Simulation summary

Within Boltzmann equation in PET-MAD, on a structure that the potential relaxed and DFT didn't, Bi4Si3O12 [I-43d] (temperature: 300) is found to have a mean lattice thermal conductivity κ_L at 300 K (BTE, machine learning potential) of 2.35 W/(m K), a lattice thermal conductivity along the most conductive direction at 300 K from the Boltzmann transport equation with a machine-learned potential of 2.35 W/(m K), a MLIP-BTE phonon thermal conductivity at 300 K, minimised over all directions of 2.35 W/(m K), a κ_L,max/κ_L,min at 300 K (MLIP, BTE) of 1.00, an isotropic average of κ_l at 300 K in the absence of isotopic disorder (MLFF-based Boltzmann transport calculation) of 2.36 W/(m K) and an avg. phonon linewidth/frequency (300 K, BTE, ML potential) of 2.52 %. As measured, Bi4Si3O12 (I-43d) has a thermal conductivity of 3.29 W/(m K) (single crystal, 298 K, thermal diffusivity and specific heat).

HfBa4As4 [P-43n] was studied in DFT-r2SCAN, where its formation enthalpy equals -1.38 eV per atom.